C6H7NO3 (P21/m), at 1.5 GPa; r2SCAN+D3(BJ); volume per atom: 8.3 Å3/atom; vs observed: C6H7NO3 (P21/m) at ambient pressure: volume 9.54 Å³/atom (200 K, diffraction)
PtTa2S2Se4 (P3m1); r2SCAN+rVV10; density of states N(E) averaged over approximately E_F ± 0.2 eV: 0.690 states/eV per atom
Ca2ZnSeO6 (R3), on the lattice of Ca2ZnWO6; DFT-HSE06; calculated minimum direct band gap: 2.877 eV
AuCu3-type PuAl3, +3% biaxial strain in the (001) plane; DFT-PBEsol (remark: doubtful: the result may have an error that comes from the set-up or the analysis); largest local spin magnetic moment μ_spin: 4.877 μ_B
ordered GaSCl0.5I0.5 (Pmm2); DFT (LDA) (remark: doubtful: it includes the strain energy of another functional's geometry); enthalpy of formation: -0.80 eV/atom
ordered Mo0.5W0.5N (P-6m2), at 20 GPa; DFT-r2SCAN; density of states N(E) averaged over approximately E_F ± 0.4 eV: 0.504 states/eV per atom
CdZrF6 (R-3); DFT-r2SCAN; enthalpy of formation: -3.45 eV/atom
SrPbSn2O6 (I-42m), +3% biaxial strain in the (100) plane, other dimensions held; DFT (LDA); conduction-band effective mass: 0.47 m₀
Mo4VN4 (I4/m); DFT-HSE06; calculated electronic band gap: 0.00 eV
Re3Cr2 (P4/mmm); DFT-PBEsol; volume per atom: 13.3 Å3/atom
CsNaPdSi2 (P-6m2); DFT (LDA); enthalpy of formation: 0.11 eV/atom
InSnSb (F-43m); PET-OMAD-S (machine-learned potential) (remark: doubtful: the cell is unstable against strain in DFT); elastic constant C11: 39.08 GPa; elastic constant C12: 47.27 GPa; elastic constant C44: -4.63 GPa